{"formula": "ordered Hf0.5Ti0.5S2", "sg": "Cmmm", "case": "(010)-oriented surface, 8.4 Å thin film", "xc": "DFT (PBEsol)", "E_vac − E_CBM [eV]": 5.94}
{"formula": "Na2CuO2", "sg": "Immm", "case": "(010) surface, 9.1 Å film", "xc": "DFT (PBEsol)", "DOS within ~0.2 eV of EF [states/eV per atom]": 0.288, "spin polarisation in the vicinity of the Fermi level [%]": 4.35, "max. atomic spin moment ms [μ_B]": 0.421}
{"formula": "GaAl3S6", "sg": "Cm", "case": "(010) surface, 7.2 Å film", "xc": "HSE06@PBE", "E_vac − E_CBM [eV]": 4.00}
{"formula": "CdAl5", "sg": "P2/m", "case": "(001)-oriented surface, 7.2 Å thin film", "xc": "PET-OMAD-S (machine-learned potential)", "surface energy per unit area [J m⁻²]": 0.93}
{"formula": "IrAl3", "sg": "P63/mmc", "case": "Zn-for-Al substitution (Zn_Al) (3-fold site), 4.17% Zn doping", "xc": "DFT (PBE)", "DOS within ~0.4 eV of EF [states/eV per atom]": 0.204}
{"formula": "M-YTaO4", "sg": "C2/c", "case": "Ca-for-Y substitution (Ca_Y), site fraction 1/4", "xc": "DFT (r2SCAN)", "lattice constant a [Å]": 7.041, "lattice parameter b [Å]": 10.97, "unit-cell parameter c [Å]": 5.066, "average bond length at the dopant site (8 nearest neighbors) [Å]": 2.421, "relative change in mean atomic volume [%]": 0.733}
{"formula": "YSn3", "sg": "Pm-3m", "case": "(111) surface, 10.6 Å film", "xc": "RPBE", "remark": "doubtful", "DOS within ~0.2 eV of EF [states/eV per atom]": 0.583}
{"formula": "ordered Cd0.5Zn0.5Te", "sg": "R3m", "xc": "PBE0@PBE", "calculated minimum vertical band gap [eV]": 2.071}
{"formula": "LiC", "sg": "Immm", "xc": "PET-MAD-S 1.6 (machine-learned potential)", "V/N [Å3/atom]": 11.8, "lab value": "volume = 11.99 Å³/atom (diffraction)"}
{"formula": "ordered WS1.5Se0.5", "sg": "P3m1", "case": "vanadium-for-W substitution (next to 6 S), 25% V doping", "xc": "hybrid DFT (HSE06)", "net μ_spin per cell [μ_B]": 0.996, "max. atomic spin moment ms [μ_B]": 1.105}
{"formula": "rock-salt NaF", "xc": "vdW-DF-cx", "G_Hill [GPa]": 29.83, "Hill Young's modulus EH [GPa]": 72.09, "elastic modulus C11 [GPa]": 90.52, "elastic modulus C12 [GPa]": 16.49, "elastic modulus C44 [GPa]": 25.82, "ν (Hill average)": 0.208, "lab value": "shear modulus = 31 GPa (cubic, polycrystal, 293 K), Young's modulus = 77 GPa (cubic, 293 K, polycrystal average from single-crystal data), C11 = 97 GPa (cubic, single crystal, 298 K), C12 = 24.2 GPa (single crystal), C44 = 28.2 GPa (298 K, ultrasonic pulse superposition), Poisson's ratio = 0.24 (single crystal, 300 K, isotropic average of handbook single-crystal elastic constants)"}
{"formula": "PdS2", "case": "2D sheet", "xc": "DFT (r2SCAN)", "lattice constant a [Å]": 5.428, "lattice parameter b [Å]": 5.538, "thickness d from the bottommost to the topmost atom [Å]": 1.276}
{"formula": "VFe", "sg": "R-3m", "xc": "PET-OMat-S (machine-learned potential)", "V/N [Å3/atom]": 11.9, "lab value": "VFe (Pm-3m): volume = 12.32 Å³/atom (diffraction)"}
{"formula": "Ga5Al2As7", "sg": "Cm", "case": "neutral Ga vacancy (V_Ga) (site 4 of 5), simulation box of 42 atoms", "xc": "DFT (PBE)", "calculated electronic gap between occupied and empty levels [eV]": 0.000}
{"formula": "IrCoSi4", "sg": "R-3m", "case": "(11-20)-oriented surface, 5.8 Å thin film", "xc": "DFT (PBEsol)", "workfunction [eV]": 4.90}
{"formula": "TiTaSi2", "sg": "Immm", "case": "(100)-oriented surface, 3.6 Å thin film", "xc": "DFT (PBEsol)", "workfunction [eV]": 3.84}
{"formula": "ordered K0.5Li1.5TlI1.5Br1.5", "sg": "Cm", "xc": "DFT (PBE)", "remark": "doubtful: it includes the strain energy of another functional's geometry", "heat of formation [eV/atom]": -1.24}
{"formula": "LaFe2Ge2", "sg": "I4/mmm", "case": "(100)-oriented surface, 8.2 Å thin film", "xc": "optB88-vdW", "remark": "doubtful", "DOS within ~0.2 eV of EF [states/eV per atom]": 1.425}
{"formula": "monoclinic ZnWO4", "case": "(001)-oriented surface, 5.0 Å thin film", "xc": "HSE06@PBE", "ionisation energy [eV]": 9.10}
{"formula": "SnGeS3Se", "sg": "P1", "case": "Cl substituting for S (site 1 of 3), 1 in 18", "xc": "DFT (r2SCAN)", "net μ_spin per cell [μ_B]": 1, "max. atomic spin moment ms [μ_B]": 0.159}
{"formula": "SnPb2S3", "sg": "Immm", "xc": "DFT (r2SCAN)", "calculated band gap [eV]": 0.00}
{"formula": "zinc-blende SiC", "case": "Ga-for-Si substitution (Ga_Si), site fraction 1/16", "xc": "mBJ", "remark": "doubtful", "net μ_spin per cell [μ_B]": 0.338, "max. atomic spin moment ms [μ_B]": 0.030}
{"formula": "Al2MnCu", "sg": "P4/mmm", "xc": "DFT (PBE)", "calculated band gap [eV]": 0.00}
{"formula": "Ga2AlP2As", "sg": "P3m1", "xc": "DFT (LDA)", "calculated minimum vertical band gap [eV]": 1.245}
{"formula": "Fe6AlAsN2", "sg": "I-42m", "case": "(100)-oriented surface, 10.4 Å thin film", "xc": "DFT (PBE)", "average nearest-neighbor distance [Å]": 1.966, "slab thickness between the outermost nuclei [Å]": 9.450, "separation of the closest pair of atoms [Å]": 1.778}
{"formula": "3R-MoS2", "case": "2D sheet, 2L", "xc": "PBE+D3(BJ)", "remark": "doubtful", "E_vac − E_CBM [eV]": 4.19, "lab value": "MoS2 (P63/mmc): electron affinity = 4 eV"}
{"formula": "Ba2ZrSnO6", "sg": "P4/mmm", "case": "Cl-for-O substitution (Cl_O) (next to 1 Sn and 1 Zr), site fraction 1/24", "xc": "DFT (r2SCAN)", "remark": "doubtful", "net μ_spin per cell [μ_B]": 0.333, "max. atomic spin moment ms [μ_B]": 0.019}
{"formula": "InTe", "sg": "P-6m2", "case": "2D sheet, 2L", "xc": "SCAN", "ionisation energy [eV]": 5.26}
{"formula": "C54 TiGe2", "sg": "Fddd", "xc": "revPBE", "DOS within ~0.2 eV of EF [states/eV per atom]": 0.370}
{"formula": "Cu2FeGeS4", "sg": "Fmm2", "case": "In substituting for Fe, 1 in 4", "xc": "rSCAN", "remark": "doubtful: the moment doesn't fit the electron count, so bands are partly filled on this k-mesh", "calculated widest gap in the density of states around EF [eV]": 0.387, "calculated electronic gap between occupied and empty levels [eV]": 0.000}
{"formula": "ordered In0.75Ga0.25Se0.75S0.25", "sg": "P3m1", "case": "Br-for-Se substitution (Br_Se) (site 2 of 3), (0001) biaxial strain ε∥ = -1.5% (ordered-cell indexing), 1 of 12 sublattice sites", "xc": "revTPSS", "remark": "doubtful: the moment doesn't fit the electron count, so bands are partly filled on this k-mesh", "net μ_spin per cell [μ_B]": 0.556, "max. atomic spin moment ms [μ_B]": 0.049}
{"formula": "delafossite PdCoO2", "case": "(11-20)-oriented surface, 7.0 Å thin film", "xc": "DFT (PBEsol)", "average nearest-neighbor distance [Å]": 1.879, "slab thickness between the outermost nuclei [Å]": 5.588, "separation of the closest pair of atoms [Å]": 1.826}